Computed values

ZrRuC (P-62m) / DFT (PBE) / lowest zone-center optical phonon frequency (negative if imaginary) 127.5 cm-1
cadmium mercury zinc telluride CdHgZnTe3 (P3m1) / PBEsol+D3 (remark: doubtful: it includes the strain energy of another functional's geometry) / formation enthalpy -0.23 eV atom⁻¹
MnCdSeTe (P3m1) / MACE-MPA-0 (machine-learned potential) / elastic tensor component C44 10.80 GPa / Poisson's ratio (Voigt–Reuss–Hill average) 0.347 / polycrystalline P-wave velocity 3.318 km s⁻¹ / v_t (polycrystal) 1.607 km s⁻¹ / elastic-constant Debye temperature T_D 170.1 K
Ni4GeSi (Pmc21), (100) biaxial strain, ε = -1.6% / PET-OMat-S (machine-learned potential) / V/N 11.2 Å³/atom
gallium antimonide GaSb (I-4m2) / DFT-LDA / N(E) within ~0.2 eV of E_F 0.375 states/eV per atom / mean Fermi velocity ⟨v_F⟩ 12.35 10⁵ m/s
potassium bismuth titanium oxide KBiTi2O6 (Pmm2) / RPBE / computed smallest direct gap 3.135 eV; vs experimental value: K0.5Bi0.5TiO3 (alloy, P4mm): optical gap 3.01 eV (ceramic, direct, UV-visible)
Au3RbPI (P3m1), strained +3% in shear between [11-20] and [0001] / DFT (PBEsol) / nearest-neighbor distance averaged over all atoms 2.580 Å
S (P3121) / GW (G0W0 from PBE) / computed E_gap 4.32 eV; vs experimental value: S (Fddd): band gap 2.5 eV
CuCdZn4O6 (R3) / CHGNet 0.3.0 (machine-learned potential) (remark: without LO-TO splitting) / highest Γ-point phonon frequency 486 cm-1
GaIn2PSb2 (C2/m) / DFT (PBE) / V/N 27.0 Å³/atom
CoCu5Sn6 (R-3) / SevenNet-l3i5 (machine-learned potential) / V/N 18.8 Å³/atom
lead tin selenide Pb2SnSe3 (P-3m1) / DFT (PBE) / lowest zone-center optical phonon frequency (negative if imaginary) -26.74 cm-1
rock-salt HgTe (Fm-3m), started as rocksalt / DFT (PBEsol) / Poisson's ratio (Voigt–Reuss–Hill average) 0.352 / polycrystalline P-wave velocity 2.921 km s⁻¹ / v_t (polycrystal) 1.397 km s⁻¹ / elastic-constant Debye temperature T_D 155.6 K; vs experimental value: HgTe (F-43m): Poisson's ratio 0.344 (isotropic average of measured elastic constants), longitudinal speed of sound 2.76 km/s (298 K), Debye temperature 141.5 K
CuBiO2 (R-3m), on the lattice of NaBiO2 / r2SCAN meta-GGA (remark: doubtful) / N(E) within ~0.2 eV of E_F 0.112 states/eV per atom
HgPb3S2Se2 (Cm) / HSE06@PBE / computed smallest direct gap 1.551 eV
hexagonal Gd2O3 (P-3m1), (0001) biaxial strain, ε = +1% / DFT (PBEsol) (remark: doubtful) / hole conductivity effective mass (directional harmonic mean) 1.000 m₀
BiSbSe3, sheet, +1.2% biaxial strain in its plane / PET-MAD-S 1.6+D3(BJ) (machine-learned potential) / lowest zone-center optical phonon frequency (negative if imaginary) 41.71 cm-1
Ru-Fe compound RuFe (Cm), (001) biaxial strain, ε = +0.5% / PBE+rVV10L (remark: doubtful) / N(E) within ~0.2 eV of E_F 1.461 states/eV per atom
niobium molybdenum oxide NbMoO5 (Amm2), uniaxial strain ∥ [001]: -1.5% / DFT (PBEsol) / N(E) within ~0.2 eV of E_F 0.299 states/eV per atom / spin polarization P close to the Fermi level 29.88 % / largest local magnetic moment (spin contribution) 0.456 μ_B / energy difference ΔE with respect to the unstrained lattice 1.937 meV/atom / stress along the uniaxial loading direction (positive for tension) -2.479 GPa
B1 InN, 12 GPa / TPSS (remark: without LO-TO splitting) / highest Γ-point phonon frequency 348 cm-1; vs experimental value: InN (F-43m): highest zone-centre phonon 457 cm⁻¹ (film, Raman scattering)
TeSe (P4/mmm), uniaxial strain ∥ [110]: -2.25% / PBEsol+SOC (remark: doubtful) / energy difference ΔE with respect to the unstrained lattice 4.196 meV/atom
copper manganese oxide CuMnO2 (P-1), 4.5 GPa / DFT (PBE) / a 2.860 Å / b-axis length 3.086 Å / c-axis length 5.906 Å / ρ_calc 5.523 g/cm^3 / nearest-neighbor distance averaged over all atoms 1.858 Å; vs experimental value: CuMnO2 (crednerite, C2/m) at ambient pressure: density 5.46 g/cm³ (calculated from X-ray cell); CuMnO2 (P-1): a = 2.88 Å (2 K, neutron powder diffraction, on the paper's own axes)
Ba2AlNbO6 (P4/mmm) / r²SCAN+D3(BJ)-ATM / polycrystalline shear modulus in the Voigt-Reuss-Hill approximation 115.0 GPa / Hill-averaged Young's modulus 282.4 GPa / elastic tensor component C11 328.1 GPa / elastic tensor component C12 111.2 GPa / elastic tensor component C13 111.6 GPa
tetragonal TiPbO3 (P4mm), (110) biaxial strain, ε = +2% / HSE06 hybrid DFT / computed smallest direct gap 4.014 eV
Mg3Fe9O16 (C222) / r2SCAN meta-GGA / net magnetization 0.15 μB per atom
Pb3GeTe4 (Cm), at 3 GPa / DFT-LDA / hole conductivity effective mass (directional harmonic mean) 0.120 m₀
ZrSiO4 (P-3m1) / DFT (PBEsol) / ρ_calc 2.257 g/cm^3 / nearest-neighbor distance averaged over all atoms 1.746 Å / a 5.515 Å / c-axis length 10.24 Å / average distance from the Zr site to its 4 nearest neighbors 1.920 Å; vs experimental value: ZrSiO4 (zircon (metamict)): density 4.531 g/cm³ (298 K, metamict, radiation-damaged)
GaSBr (Pmmn), uniaxial strain ∥ [010]: -3.6% / PBE+D3(BJ) / energy difference ΔE with respect to the unstrained lattice 5.794 meV/atom / stress along the uniaxial loading direction (positive for tension) -2.211 GPa
Mn3ZnMgLiO8 (R3m), (0001) biaxial strain, ε = -2.25% / DFT (PBEsol) / V/N 9.5 Å³/atom
Li-Pd-Sn compound LiPd2Sn (Fm-3m) / DFT (PBEsol) / formation enthalpy -0.67 eV atom⁻¹
Li4BaEu2Pb8 (C2/m) / PBE+U / V/N 29.6 Å³/atom
Li-In compound Li3In (I4/mmm), 6 GPa / DFT (PBEsol) / ρ_calc 3.748 g/cm^3 / nearest-neighbor distance averaged over all atoms 2.692 Å / average distance from the Li site to its 12 nearest neighbors 2.831 Å